* MnScO3 (R3m): r²SCAN+U+rVV10 E_f -2.94 eV/atom
* GdIr (#221): DFT (r2SCAN) E_f -0.77 eV/atom
* Sr2CoTi2O7 (#15): r²SCAN+U E_f -2.93 eV/atom
* BaW3N6 (#176): DFT (r2SCAN) E_f -0.53 eV/atom
* LiAlO2 (#186): DFT (r2SCAN) E_f -2.93 eV/atom; vs measured: LiAlO2 (P41212): formation enthalpy -1190 kJ/mol (298 K, Kubaschewski's thermochemical tables)
* YRe2 (#166): DFT (r2SCAN) E_f -0.22 eV/atom; vs measured: YRe2 (P63/mmc): formation enthalpy -32.45 kcal/mol, or -0.4691 eV/atom (298 K)
* PbMo6Se6S2 (R-3): DFT (r2SCAN) E_f -0.68 eV/atom
* Cr2O3(AsO4) (#1): r²SCAN+U E_f -1.69 eV/atom
* Cu2Mg5F12 (#12): r²SCAN+rVV10 E_f -3.30 eV/atom
* Li2CuN (#191): r²SCAN+rVV10 E_f -0.34 eV/atom
* LiVN2 (I-42d): DFT (r2SCAN) E_f -1.00 eV/atom
* YCo2Ga (Pmma): DFT (r2SCAN) E_f -0.34 eV/atom
* RbMnOCl2 (#140): r²SCAN+U E_f -1.75 eV/atom
* TlY2O3Cl3 (#164): r²SCAN+rVV10 E_f -2.63 eV/atom
* PaV2O6 (#162): DFT (r2SCAN) E_f -3.11 eV/atom
* LiCa2Sb (#194): DFT-PBE E_f -0.58 eV/atom